DFT results

PBE run on W3GeSi5 (No. 44), (010) surface, film 9.8 angstroms in thickness finished: mean nearest-neighbour (NN) spacing = 2.583 Å, height difference between the highest and lowest nuclei in the film = 8.193 Å, closest atom–atom distance = 2.537 Å
LDA run on InAl4P3As2 (Imm2), (100) surface, 8.0 Å film finished: ionization potential (IP) = 5.49 eV
PBE run on Al3InO6 (R3) finished: atomic volume = 9.7 A^3/atom
PBE run on ordered Ga0.5Al0.5P0.5Sb0.5 (No. 160) (remark: doubtful: it includes the strain energy of another functional's geometry) finished: heat of formation = -0.23 eV atom⁻¹
r2SCAN run on ordered MgSn0.5Si0.5O3 (No. 146) (remark: doubtful) finished: reciprocal of the direction-averaged inverse hole effective mass = 2.109 m_e
HSE06 run on ordered SnS1.5Se0.5 (No. 156), +1% biaxial strain in the (0001) plane finished: calculated widest band gap in the vicinity of the Fermi level = 1.413 eV, calculated occupied-unoccupied gap = 1.413 eV
PBEsol run on InTi2C MAX phase finished: atomic volume = 14.7 A^3/atom
vdW-DF-C09 run on Ga3PSb2 (No. 156), S_P defect (site 1 of 2), 1 out of 6 (remark: doubtful: it includes the strain energy of another functional's geometry) finished: substitution energy = -0.33 eV
PBEsol run on Ta2O5 (No. 65), (110) surface, film 11.1 angstroms in thickness finished: electron affinity = 4.21 eV [expt.: Ta2O5 (phase not stated): electron affinity 3.3 eV]
PBEsol run on Ga2AlLi3O6 (No. 12) finished: mean interatomic distance between gallium and its 6 nearest neighbouring atoms = 1.998 Å, mean interatomic distance between aluminum and its 6 nearest neighbouring atoms = 1.931 Å
revPBE+D3(BJ) run on MgGeN2 (No. 156), (11-20) surface, film 4.8 angstroms in thickness finished: electron affinity = 3.89 eV
PBE run on SnPbCs2BrCl5 (No. 123) finished: atomic volume = 38.1 A^3/atom
PBE run on ordered Al0.25In0.75As (No. 215) (remark: doubtful) finished: Vickers hardness (empirical model) = 3.575 GPa, longitudinal sound speed in the polycrystalline material = 3.933 km s⁻¹, transverse elastic wave velocity in the polycrystal = 2.179 km s⁻¹, elastic Debye temperature θ_D = 238.2 K
PBE run on cubic AlP, Ga_Al defect, 1 out of 16 (remark: doubtful) finished: substitution energy = 0.43 eV
r2SCAN run on cubic GeTe (No. 225) finished: atomic volume = 26.5 A^3/atom [expt.: volume 27.16 Å³/atom (diffraction)]
PBE run on FeS (No. 62) finished: electronic DOS in a window of about ±0.2 eV centered on the Fermi energy = 0.715 states/eV per atom